Calculated properties

* SnTaZrS6 [Cm], -1% (001) biaxial strain: r²SCAN+D3(BJ) calculated VBM–CBM gap 0.00 eV
* AgSr5 [P4/mmm]: TM calculated VBM–CBM gap 0.00 eV
* VCoGe2 [P4/nmm]: HSE06 calculated VBM–CBM gap 0.00 eV
* Sn6CoMn5 [Immm]: HSE06 calculated VBM–CBM gap 0.00 eV
* Fe6W2SiGe3 [I4mm], under biaxial strain of +2.4% in the (001) plane, other dimensions fixed: PBEsol calculated VBM–CBM gap 0.00 eV
* COSe [R3m]: GW (G0W0@HSE06) calculated VBM–CBM gap 7.91 eV
* Zr2PtSe3Te2S [Cm]: r²SCAN+D3(BJ) (remark: doubtful: the gap is so narrow that the bands may be crossed or inverted) calculated VBM–CBM gap 0.10 eV
* aluminium(II) oxide [Imm2], -2% (010) biaxial strain: HSE06 calculated VBM–CBM gap 3.02 eV
* BiSn4Ga2As [Aem2], +2.4% (001) biaxial strain: r2SCAN calculated VBM–CBM gap 0.00 eV
* InCd2NaS4 [I-42m]: LMBJ calculated VBM–CBM gap 3.12 eV
* MoV2Ge2 [P4/mbm], +2% (110) biaxial strain: HSE06 calculated VBM–CBM gap 0.00 eV
* AlY3Te6 [R-3], external pressure of 2 GPa: HSE06 calculated VBM–CBM gap 0.84 eV
* PdCoSn [P4/nmm]: SOGGA calculated VBM–CBM gap 0.00 eV
* C4H2N2Te4 [P21/c], external pressure of 4.5 GPa: sX-LDA calculated VBM–CBM gap 0.00 eV
* Sn4TeS7 [P3m1], +1.5% biaxial strain in the (0001) plane: rVV10 calculated VBM–CBM gap 0.59 eV
* NiSrS3 [P63/mmc]: OFR2 calculated VBM–CBM gap 0.00 eV
* MoHf2Se3Te3 [P3m1]: HSE03 calculated VBM–CBM gap 0.00 eV
* Li2PtH6 [Fm-3m]: DD-RSH-CAM calculated VBM–CBM gap 4.60 eV
* BiSnTe3 [P21/m]: r2SCAN calculated VBM–CBM gap 0.00 eV
* Ba2YNbO6 [Fm-3m], -0.5% uniaxial strain along [111]: HSE06@PBE calculated VBM–CBM gap 4.89 eV; vs measured: unstrained Ba2YNbO6 (Fm-3m): band gap 3.8 eV (powder, diffuse reflectance)
* C10H4Br2N4S4 [P21/c], external pressure of 3 GPa: r²SCAN+D3(BJ) calculated VBM–CBM gap 1.34 eV
* Zr2HfSiC4 [P3m1]: DD-RSH-CAM calculated VBM–CBM gap 1.28 eV
* Ti2FePd9 [P4/mmm], +4.5% shear strain between [001] and [100]: HSE12s calculated VBM–CBM gap 0.00 eV
* CdI2-type silicon(IV) sulfide [P-3m1], [0001]–[11-20] shear strain: +2.25%: r²SCANh calculated VBM–CBM gap 2.27 eV